Q: What does rigid-ion Morse (force field) give for pseudowollastonite-type SrSiO3?
A: The atomic volume is 15.4 Å³ per atom.
Experimentally, it has a volume of 14.87 Å³/atom (293 K, diffraction).

Q: What does rVV10 give for C4H16Cl4FeN2 [P2_1/c]?
A: The magnetization M is 0.15 μB per atom.

Q: What does r2SCAN meta-GGA give for C9H9ClO3 [P2_1] (at 0.5 GPa) (remark: doubtful)?
A: The conduction-band effective mass is 5.82 m_0.

Task: estimate the DFT-LDA result for C2Cl4N3P [Cmcm] (at 1.5 GPa) (remark: doubtful).
Answer: conduction-band effective mass 2.89 m_0

Q: What does MS-B86bl give for Ruddlesden–Popper Sr3V2O7 [I4/mmm] (at 4.5 GPa)?
A: The magnetization M is 0.17 μB per atom.

Q: What does LAK give for IrSn2 [Fm-3m]?
A: The electronic density of states near the Fermi level (within about 0.2 eV) is 0.377 states/eV per atom and the average Fermi velocity is 8.522 10⁵ m/s.

Q: What does r2SCAN meta-GGA give for GaAl3N2P2 [P3m1]?
A: The E_form is -0.65 eV per atom.

Task: estimate the HSE06+D3 result for Mo3S4Se2 [Cm] (+1.5% biaxial strain in the (001) plane).
Answer: calculated direct gap E_g,dir 1.933 eV, E(ε) − E(0) 3.191 meV per atom and mean in-plane normal stress in the tension-positive convention 1.695 GPa